LDA run on TiV3O8 in C2/m, +1.5% shear strain between [100] and [010] finished: magnetization M = 0.23 Bohr magnetons per atom
PBE+D4 run on ordered Na0.5Li0.5S in P-6m2 finished: hole effective mass m_h* harmonically averaged over directions = 1.583 m_e
PBE run on ZrNbSi2O8 in P1 finished: mean atomic volume = 23.2 A^3/atom
PBE run on Fe3Co5 in Pmm2 finished: magnetization M = 2.09 Bohr magnetons per atom
RPBE run on ScNi5 in P6/mmm finished: mean atomic volume = 13.3 A^3/atom; vs expt.: volume 12.34 Å³/atom (diffraction)
LDA run on FeSi in F-43m finished: density of states N(E) averaged over approximately E_F ± 0.2 eV = 1.631 states/eV per atom, Fermi-surface average of v_F = 1.977 10⁵ m/s, degree of spin polarisation around E_F = -70.96 %, maximum site-projected spin moment = 1.419 Bohr magnetons
revTPSS run on HfWSe8 in P422 (remark: doubtful: it includes the strain energy of another functional's geometry) finished: E_form = -0.52 eV atom⁻¹
PET-OMat-S (machine-learned potential) run on Hf3Ni2Si3 in Cmcm, -2% biaxial strain in the (001) plane finished: E_strain = 12.46 meV atom⁻¹, average of the two in-plane principal stresses (tension taken as positive) = -6.701 GPa